First-principles data

When hexagonal Na₃Cl₂Br (P-6m2, No. 187) (biaxial ε_∥ = -3%, (0001) plane) is calculated with PBEsol, the theoretical smallest valence-to-conduction band gap at the same k-point is 3.768 eV. We ran PBEsol on cubic intermetallic ErGa₃ (Pm-3m, No. 221) and found that its density of states N(E) averaged over approximately E_F ± 0.2 eV is 2.318 states/eV per atom, its Fermi velocity averaged over the Fermi surface is 1.362 10⁵ m/s, its spin polarization near the Fermi level is -84.71 % and its maximum local spin moment is 2.514 μB. We ran LDA on trigonal ordered W₀.₅Mo₀.₅N (P3m1, No. 156) (biaxial ε_∥ = +3%, (10-10) plane) and found that its cell volume per atom is 12 Å³/atom. We ran PBEsol+D3(BJ) on rhombohedral LiHP₂O₆ (R32, No. 155) and found that its theoretical smallest valence-to-conduction band gap at the same k-point is 3.162 eV. When LaSn2NbO6 (P4/mmm) is calculated with PBE, the formation energy from the elements is -1.8 eV/atom. We ran PBEsol on cubic erbium arsenide (ErAs) (Fm-3m, No. 225) and found that its magnetic moment is 1.4 μB/atom. When tetragonal Ni₂YB₂C (I4/mmm, No. 139) (-3% [001] uniaxial strain) is calculated with PBEsol (remark: doubtful), the longitudinal stress in uniaxial tension (+) or compression (−) is -5.282 GPa. When a nanosheet of tantalum tungsten sulfide (TaWS₄) is calculated with r2SCAN, the work function Φ is 6.0 eV. We ran MACE-MPA-0+D3(BJ) (machine-learned potential) on orthorhombic ordered Si₀.₇₅Ge₀.₂₅O₂ (Cmmm, No. 65) (remark: without LO-TO splitting) and found that its highest-frequency Γ mode without LO–TO splitting is 918 cm⁻¹. When tetragonal lanthanum iron scandium oxide (La₂FeScO₆) (P4/mmm, No. 123) is calculated with CHGNet 0.3.0 (machine-learned potential), the C44 is 54.02 GPa, the Hill-averaged Poisson ratio is 0.323, the polycrystalline longitudinal sound velocity is 6.505 km s⁻¹, the polycrystalline transverse sound velocity is 3.324 km s⁻¹ and the θ_D^el is 471.9 K. We ran PBEsol on orthorhombic silver indium tin antimonide (Ag₅InSnSb) (Pmm2, No. 25) and found that its theoretical E_gap is 0.0 eV. We ran optB88-vdW on 1T-TiSe₂ and found that its compression modulus is 35 GPa. When trigonal lanthanum yttrium oxide (LaYO₃) (P3m1, No. 156) is calculated with SevenNet-0 (machine-learned potential), the cell volume per atom is 15 Å³/atom. When cubic ZrBaO₃ (-0.8% [110] uniaxial strain) is calculated with vdW-DF-cx, the average electron effective mass is 0.48 m_0. When orthorhombic molybdenum antimonide (MoSb₂) (Pnnm, No. 58) (biaxial ε_∥ = +0.8%, (001) plane) is calculated with PBEsol, the cell volume per atom is 23 Å³/atom. When rhombohedral scandium thallium selenide (ScTlSe₂) (R-3m, No. 166) (-2.4% [0001] uniaxial strain) is calculated with PBE (remark: without LO-TO splitting), the highest-frequency Γ mode without LO–TO splitting is 253 cm⁻¹. When AuCu3-type ScIn3 (Pm-3m) (-2% biaxial strain in the (001) plane) is calculated with PET-MAD-S 1.6 (machine-learned potential), the cell volume per atom is 22 Å³/atom. Measurements on unstrained ScIn3 (Pm-3m) find a volume of 22.18 Å³/atom (diffraction). When monoclinic CsSbO₂ (C2/c, No. 15) is calculated with PBEsol, the theoretical E_gap is 2.4 eV. We ran PBE on trigonal ordered Si₀.₅Sn₀.₅ (P3m1, No. 156) (biaxial ε_∥ = -1.5%, (0001) plane) and found that its cell volume per atom is 27 Å³/atom. When monoclinic yttrium tantalum niobium oxide (Y₂TaNbO₈) (P2, No. 3) is calculated with SevenNet-0 (machine-learned potential) (remark: without LO-TO splitting), the highest-frequency Γ mode without LO–TO splitting is 774 cm⁻¹. We ran rVV10 on PdIr2GeSi2 (P4mm) (at 4 GPa) and found that its density of states N(E) averaged over approximately E_F ± 0.4 eV is 0.486 states/eV per atom. When trigonal gallium aluminum nitride (Ga₅AlN₆) (P31m, No. 157) is calculated with PET-OMat-S (machine-learned potential), the cell volume per atom is 12 Å³/atom. When tetragonal barium lead tin oxide (BaPbSn₂O₆) (P4/mmm, No. 123) is calculated with PBEsol, the C33 is 287.5 GPa and the C44 is 84.89 GPa. We ran PET-MAD-S 1.6 (machine-learned potential) on cubic Tl₂TeCl₆ (Fm-3m, No. 225) (-1% [001] uniaxial strain) and found that its cell volume per atom is 29 Å³/atom. As measured, unstrained Tl2TeCl6 (Fm-3m) has a volume of 28.68 Å³/atom (diffraction).